DFT results

According to PET-OMat-S (machine-learned potential), Sr2GeTe5 [No. 8] has a formation energy of -0.79 eV per atom.
At the MACE-MPA-0 (machine-learned potential) level, Ti2Ni3 [No. 12] shows a bulk modulus of 141 GPa.
According to r2SCAN meta-GGA, Ba2ScVO6 [No. 225] has a lowest optical phonon at the zone centre (negative if imaginary) of 103.9 cm⁻¹, a mean lattice thermal conductivity at 300 K of 4.517 W/(m K) and a mean lattice thermal conductivity at 300 K with a single isotope of each element of 4.524 W/(m K).
At the WC level, TaRuIrCo [Pmmm] shows a density of states within about 0.2 eV of the Fermi level of 0.879 states/eV per atom and a mean Fermi velocity of 3.873 10⁵ m/s.
According to r2SCAN meta-GGA, NaCa2CsCl6 [No. 146] (at the lattice parameters of NaSr2CsCl6) has a mean electronic relative permittivity of 2.417, a long-wavelength refractive index (mean over directions) of 1.555 and a birefringence (extraordinary less ordinary index) of -0.001.
At the PET-OMAD-S (machine-learned potential) level, Li3YAs2 [No. 164] shows a shear modulus (Hill average) of 45.25 GPa, a Young's modulus (Hill average) of 106.2 GPa, an elastic constant C11 of 125.2 GPa, an elastic constant C12 of 23.37 GPa, an elastic constant C13 of 20.63 GPa and an elastic constant C33 of 110.2 GPa.
At the r2SCAN meta-GGA level, YTiNO2 [No. 24] (remark: without LO-TO splitting) shows a highest zone-center phonon frequency of 882 cm⁻¹.
At the vdW-DF3-opt2 level, Ca2MgTe3 [No. 164] shows a volume of 29.8 Å³ per atom.
According to r2SCAN meta-GGA, HgGa4P4Te [No. 160] (-3.6% biaxial strain parallel to (0001)) has a strain normal to the (0001) plane of 2.050 %.
According to PET-OMat-S (machine-learned potential), Sr2Pt2InSi [No. 99] (remark: without LO-TO splitting) has a highest zone-center phonon frequency of 282 cm⁻¹.
At the r2SCAN+SOC level, SrAu2CuSn [No. 119] shows a calculated band gap of 0.00 eV.
According to DFT (PBEsol), Sn3GeO8 [No. 115] (pressure: 5 GPa) has a lowest optical phonon at the zone centre (negative if imaginary) of 47.55 cm⁻¹, a mean electronic relative permittivity of 4.135, a long-wavelength refractive index (mean over directions) of 2.034 and a birefringence (extraordinary less ordinary index) of 0.013.
When WAlO4 (C2/m) is measured, the volume is 9.78 Å³/atom (diffraction). According to vdW-DF3-opt2, WAlO4 [No. 65] has a volume of 10.1 Å³ per atom.
In experiments on unstrained TiS2 (CdI2 type, P-3m1), the band gap is 0.3 eV (single crystal). At the HSE06+D3(BJ) level, 1T-titanium disulfide [No. 164] (+3.38% shear deformation between [11-20] and [1-100]) (remark: doubtful) shows a calculated band gap of 0.22 eV.
In the lab, PdTe (P63/mmc) shows a volume of 21.17 Å³/atom (diffraction). At the rev-vdW-DF2 level, palladium monotelluride [No. 131] shows a volume of 28.2 Å³ per atom.
According to rev-vdW-DF2, kesterite Cu2CdGeS4 [I-4] has a lowest optical phonon at the zone centre (negative if imaginary) of 51.59 cm⁻¹.